r2SCAN run on MgZn4S3Te2 (space group I-4m2) finished: density = 4.466 g/cm³, mean distance to the nearest neighbour = 2.460 Å, lattice constant a = 4.066 Å, lattice constant c = 28.66 Å, mean distance from the Zn site to its 4 nearest neighbours = 2.436 Å
PBEsol run on BaZnCd (space group C2/m) finished: density = 6.407 g/cm³, lattice constant a = 11.20 Å, lattice constant b = 5.008 Å, lattice constant c = 8.074 Å, β of the conventional cell = 133.9 °, mean distance from the Cd site to its 4 nearest neighbours = 2.938 Å
r2SCAN run on SrCu2Ga (space group R-3m) finished: density = 5.695 g/cm³, mean distance to the nearest neighbour = 2.605 Å, lattice constant a = 4.244 Å, lattice constant c = 15.95 Å, mean distance from the Ga site to its 6 nearest neighbours = 2.474 Å; vs measured: a = 4.271, c = 15.925 Å (diffraction)
r2SCAN run on IrGe (space group R-3m) finished: density = 13.12 g/cm³, mean distance to the nearest neighbour = 2.457 Å, lattice constant a = 4.045 Å, lattice constant c = 14.19 Å, mean distance from the Ir site to its 7 nearest neighbours = 2.592 Å
PBEsol run on VGa2F4 (space group I4/mmm) finished: density = 3.728 g/cm³, mean distance to the nearest neighbour = 1.931 Å, lattice constant a = 3.813 Å, lattice constant c = 16.32 Å
r2SCAN run on C4Nb7Mo (space group P3m1) finished: density = 7.911 g/cm³, mean distance to the nearest neighbour = 2.174 Å, lattice constant a = 6.245 Å, lattice constant c = 4.937 Å, mean distance from Mo to its 3 nearest neighbours = 2.144 Å, mean distance from Nb to its 3 nearest neighbours = 2.191 Å
PBEsol run on α-NiS (space group P63/mmc) finished: density = 5.911 g/cm³, mean distance to the nearest neighbour = 2.340 Å, lattice constant a = 3.405 Å, lattice constant c = 5.077 Å, shortest distance from Ni to another atom = 2.340 Å; vs measured: density = 5.5 g/cm³ (NiAs type), a = 9.62 Å (β, hexagonal)
r2SCAN run on ScKF4 (space group P4/mmm) finished: density = 3.296 g/cm³, mean distance to the nearest neighbour = 2.240 Å, lattice constant a = 3.617 Å, lattice constant c = 6.165 Å, mean distance from the K site to its 8 nearest neighbours = 2.617 Å
r2SCAN run on L21 NbRu2Al, +0.5% biaxial strain in the (001) plane finished: density = 9.116 g/cm³, mean distance to the nearest neighbour = 2.671 Å, shortest distance from Ru to its first shell of neighbours = 2.671 Å, longest distance from Ru to its first shell of neighbours = 2.671 Å, strain normal to the (001) plane = -0.336 %
r2SCAN run on pyrochlore lutetium dititanate (space group Fd-3m), +0.5% uniaxial strain along [001] finished: density = 7.391 g/cm³, mean distance to the nearest neighbour = 2.009 Å, shortest distance from Ti to its first shell of neighbours = 1.949 Å, longest distance from Ti to its first shell of neighbours = 1.951 Å, mean transverse strain = -0.123 %; vs measured: unstrained Lu2Ti2O7 (Fd-3m): density = 7290 kg/m³
r2SCAN run on Pb4Mg3Se2Te5 (space group R3m) finished: density = 5.273 g/cm³, mean distance to the nearest neighbour = 2.862 Å, lattice constant a = 4.503 Å, lattice constant c = 91.34 Å, mean distance from the Pb site to its 4 nearest neighbours = 3.114 Å
r2SCAN run on In2SbAs (space group P3m1) finished: density = 5.561 g/cm³, mean distance to the nearest neighbour = 2.700 Å, lattice constant a = 4.468 Å, lattice constant c = 7.362 Å, mean distance from the Sb site to its 4 nearest neighbours = 2.800 Å